Simulation summary

- Ba$_7$Ca(O$_2$)$_8$ (I4/mmm): r²SCAN volume 16.1 A^3/atom
- Y2OsI2 (R-3m): r2SCAN+rVV10 volume 30.9 A^3/atom
- Mo$_2$SeS$_3$ (P6$_3$/mmc): r2SCAN+rVV10 volume 18.7 A^3/atom
- LiVF6 (R3): r2SCAN+U+rVV10 volume 12.2 A^3/atom
- Ti$_9$Ta$_{11}$Sn$_2$Ge$_6$C$_{16}$ (R-3m): GGA-PBEsol volume 12.7 A^3/atom
- W$_3$SeF$_{16}$ (P1): r2SCAN+rVV10 volume 15.2 A^3/atom
- Cu$_4$NiGa$_3$Te$_8$ (P-4): r²SCAN volume 26.6 A^3/atom
- V3Mo2Re4N8 (P31m): r²SCAN volume 10.2 A^3/atom
- Na$_3$SbO (P2$_1$): r2SCAN+rVV10 volume 21.2 A^3/atom
- Cu16Cd8GeSi8Te7S24 (Cm): r2SCANh volume 21.0 A^3/atom
- As$_2$Te$_3$ (P2$_1$/c): HSE06+D3 volume 27.3 A^3/atom [observed: As2Te3 (C2/m): volume = 28.35 Å³/atom (300 K, diffraction)]
- VBO$_4$ (P3$_1$21): r2SCAN+U volume 11.8 A^3/atom
- ZnBe$_3$Te$_4$ (P6$_3$mc): r2SCAN+rVV10 volume 23.9 A^3/atom
- BaMg$_3$Ga$_2$Ge$_2$O$_{10}$Cl$_2$ (P-1): r²SCAN volume 13.8 A^3/atom
- Ba3MgIr2 (Fd-3m): r2SCAN+rVV10 volume 27.3 A^3/atom
- Y$_2$BeSi (Amm2): r²SCAN volume 21.6 A^3/atom